rev-vdW-DF2 predicts that SnMoS4 in Pmma has an average DOS within approximately ±0.4 eV of the Fermi level of 0.347 states/eV per atom.
r2SCAN meta-GGA gives Pd2As in Cmc21 (-2.4% biaxial strain in the (001) plane) an average DOS within approximately ±0.4 eV of the Fermi level of 0.358 states/eV per atom, a strain energy of 7.707 meV atom⁻¹ and a mean biaxial stress (tension positive) of -3.148 GPa.
r2SCAN meta-GGA gives rhombohedral Ga$_{6}$InSb$_{5}$As$_{2}$ in R3m ((0001) plane strained biaxially by +3%, remaining dimensions unchanged) an average DOS within approximately ±0.4 eV of the Fermi level of 0.058 states/eV per atom, a strain energy of 19.70 meV atom⁻¹ and a mean biaxial stress (tension positive) of 3.596 GPa.
r2SCAN meta-GGA gives monoclinic Sn$_{3}$In$_{3}$Au$_{4}$ in P2/c an average DOS within approximately ±0.4 eV of the Fermi level of 0.380 states/eV per atom.
rev-vdW-DF2 gives monoclinic Pt$_{2}$Sn$_{2}$TaS$_{10}$ in C2/m an average DOS within approximately ±0.4 eV of the Fermi level of 0.297 states/eV per atom.
DFT-LDA gives hexagonal MnGe in P6/mmm (spin-unpolarized) an average DOS within approximately ±0.4 eV of the Fermi level of 1.427 states/eV per atom and an energy referenced to the solution from a ferromagnetic initial guess of 201.5 meV per Mn atom.
DFT (PBEsol) gives tetragonal Cu$_{4}$O$_{3}$ in I4$_{1}$/amd (uniaxially strained by +1.5% along [100], zero transverse strain) an average DOS within approximately ±0.4 eV of the Fermi level of 0.449 states/eV per atom, a spin polarization P close to the Fermi level of 3.30 % and a max. atomic spin moment m$_{s}$ of 0.286 μB. Experimentally, Cu4O3 (I41/amd) has an ordered moment of 0.46 μB (for Cu, on Cu²⁺, the only magnetic site, by neutron diffraction, on a natural single crystal).
DFT (PBEsol) predicts that HfScRu in Pmmm (-0.75% uniaxial strain along [010]) has an average DOS within approximately ±0.4 eV of the Fermi level of 0.799 states/eV per atom, a strain energy of 0.503 meV atom⁻¹ and an axial stress under uniaxial loading (tensile positive) of -1.145 GPa.
r²SCAN+D3(BJ) gives monoclinic Al$_{6}$CuRu$_{2}$ in C2/c an average DOS within approximately ±0.4 eV of the Fermi level of 0.444 states/eV per atom.
HSE06 hybrid DFT predicts that Ir3Fe in Cmcm (-1% biaxial strain in the (001) plane) has an average DOS within approximately ±0.4 eV of the Fermi level of 0.483 states/eV per atom and a max. atomic spin moment m$_{s}$ of 3.538 μB.
r2SCAN meta-GGA gives orthorhombic CoMnV$_{6}$ in Cmmm (at 5 GPa) an average DOS within approximately ±0.4 eV of the Fermi level of 0.816 states/eV per atom.
DFT (PBEsol) predicts that MnCo2Pt8 in C2/m has an average DOS within approximately ±0.4 eV of the Fermi level of 1.148 states/eV per atom, a spin polarization P close to the Fermi level of -16.41 % and a max. atomic spin moment m$_{s}$ of 3.537 μB.
r2SCAN meta-GGA predicts that orthorhombic Pt$_{2}$Ag$_{6}$Mn in Immm (FM) has an average DOS within approximately ±0.4 eV of the Fermi level of 0.262 states/eV per atom, a spin polarization P close to the Fermi level of 1.34 % and a max. atomic spin moment m$_{s}$ of 4.222 μB.
BLYP predicts that CoAuCuBi3 in P-3m1 (-0.8% biaxial strain in the (11-20) plane) has an average DOS within approximately ±0.4 eV of the Fermi level of 0.701 states/eV per atom.
DFT-LDA predicts that monoclinic PbAs in C2/m has an average DOS within approximately ±0.4 eV of the Fermi level of 0.242 states/eV per atom.
r2SCAN meta-GGA predicts that Sc6Zn5In in Cmmm (on the lattice of Sc6Zn5Al) has an average DOS within approximately ±0.4 eV of the Fermi level of 0.690 states/eV per atom.
DFT (PBEsol) gives tetragonal Zn$_{3}$Pb$_{3}$S$_{2}$Te$_{4}$ in P4mm (in the unit cell of Pb$_{3}$Cd$_{3}$S$_{2}$Te$_{4}$) an average DOS within approximately ±0.4 eV of the Fermi level of 0.297 states/eV per atom.
r²SCAN+D3(BJ) gives monoclinic WVTiTaS$_{8}$ in P2/m an average DOS within approximately ±0.4 eV of the Fermi level of 0.450 states/eV per atom, a spin polarization P close to the Fermi level of 26.45 % and a max. atomic spin moment m$_{s}$ of 1.565 μB.
rev-vdW-DF2 gives monoclinic GaPdCa in P2$_{1}$/c (under biaxial strain of +3% in the (100) plane) an average DOS within approximately ±0.4 eV of the Fermi level of 0.421 states/eV per atom.
HSE06 hybrid DFT predicts that cubic GaHf$_{4}$Se$_{8}$ in F$\bar{4}$3m has an average DOS within approximately ±0.4 eV of the Fermi level of 0.338 states/eV per atom.
HSE06 hybrid DFT gives orthorhombic NiVAs in Pnma (+2% uniaxial deformation along [100]) an average DOS within approximately ±0.4 eV of the Fermi level of 0.289 states/eV per atom, a strain energy of 3.574 meV atom⁻¹ and an axial stress under uniaxial loading (tensile positive) of 4.411 GPa.
BLYP gives tetragonal Al$_{2}$CuCoRu$_{2}$Ti$_{2}$ in P$\bar{4}$m2 (ordered P$\bar{4}$m2 structure with 100% unlike-atom pairs) an average DOS within approximately ±0.4 eV of the Fermi level of 0.587 states/eV per atom.
WC predicts that orthorhombic Pb$_{3}$Sn$_{3}$C$_{4}$Ge$_{2}$ in Pmm2 (uniaxially strained by -3% along [100], zero transverse strain) has an average DOS within approximately ±0.4 eV of the Fermi level of 0.158 states/eV per atom.
MGGAC predicts that monoclinic Sc$_{6}$AsP$_{4}$Bi in C2/m (in the unit cell of Y$_{6}$AsP$_{4}$Bi) has an average DOS within approximately ±0.4 eV of the Fermi level of 0.107 states/eV per atom.